Calculated properties

formula	space group	case	expt.	method	result
hexagonal GaAl2N3	P6_3mc	-1% biaxial strain in the (0001) plane	GaAl2N3 (alloy, P63mc): band gap 4.87 eV (film, optical transmittance and reflectance)	HSE	calculated band gap 4.63 eV
triclinic ordered SrAs0.25P2.75	P1	-	-	GGA-PBEsol	lowest optical phonon frequency at Γ (imaginary shown as negative) 49.93 cm^-1
ScTiW	Imma	-	-	GGA-PBEsol	enthalpy of formation 0.15 eV/atom
orthorhombic ScNi4Al	Cmmm	-	-	r²SCAN	enthalpy of formation -0.48 eV/atom
VP4	C2/c	-1.6% biaxial strain in the (100) plane	-	HSE	DOS within ~0.2 eV of E_F 0.294 states/eV per atom; energy relative to the unstrained structure 6.423 meV atom⁻¹; average of the two in-plane principal stresses (tension taken as positive) -4.369 GPa
monoclinic NbPtS3Se	Pm	-	-	r2SCAN+D3(BJ)	DOS within ~0.4 eV of E_F 0.395 states/eV per atom
orthorhombic HfTiNiSi3	Amm2	-	-	GGA-PBEsol	lowest optical phonon frequency at Γ (imaginary shown as negative) 108.8 cm^-1
monoclinic BeCdSe2	Cm	at 0.5 GPa	-	GGA-PBEsol	calculated band gap 1.50 eV
tetragonal YScIn2N4	P4mm	-	-	HISS	electron effective mass 0.36 m_0
monoclinic ordered NaAlS1.5Se0.5	C2	-	-	M06-SX	calculated band gap 4.65 eV
cubic Nb3CuN	Pm-3m	on the lattice of Nb3AuN	-	r²SCAN	average nearest-neighbor distance 2.296 Å; mean Cu-site bond distance (CN = 12) 2.999 Å
CaLa2YRu	P4/mmm	-	-	r²SCAN	c-axis resistivity–mean free path product 19.20 10⁻¹⁶ Ω m²
trigonal Y3AsS2	P-3m1	-	-	r²SCAN	c-axis resistivity–mean free path product 18.73 10⁻¹⁶ Ω m²
tetragonal Ti3Zn2Al	P4/mmm	-	-	SevenNet-0 (machine-learned potential)	elastic stiffness c44 38.18 GPa; Poisson's ratio (Hill) 0.401
monoclinic Ba3Sr3Te2Se4	C2	-	-	LAK	direction-averaged hole mass m_h (harmonic mean) 0.503 m_0
monoclinic Ag2HgGeSe3Te	Cm	at 3 GPa	-	PET-OMAD-S+D3(BJ) (machine-learned potential)	average volume per atom 23.3 Å³/atom
Ta2AuMg	P4/mmm	-	-	HSE	Debye characteristic temperature from elastic data 264.5 K
trigonal BaLaNi2Bi2	P-3m1	-	-	HISS	bulk modulus 64 GPa
cubic Li4HF3	Pm-3m	-	-	PET-MAD-S 1.6 (machine-learned potential)	lowest optical phonon frequency at Γ (imaginary shown as negative) 253.5 cm^-1
rock-salt sodium chloride	Fm-3m	-	band gap 8.75 eV	HSE	calculated E_g (direct) 6.553 eV
cubic ordered Sr0.25Ca0.75O	Pm-3m	+3% biaxial strain in the (001) plane, other dimensions held	-	LDA	calculated band gap 3.10 eV
rhombohedral LiSc2TaO6	R3	-	-	r2SCAN+D3(BJ)	lowest optical phonon frequency at Γ (imaginary shown as negative) 167.1 cm^-1; ε_∞ (isotropic average) 4.161; static refractive index n(0) averaged over directions 2.040; n_e − n_o -0.064
rhombohedral SrCaNI	R3m	-	-	GGA-PBEsol	static k value 15.3
orthorhombic Ta5Pd	Cmmm	-	-	TM	DOS within ~0.2 eV of E_F 0.882 states/eV per atom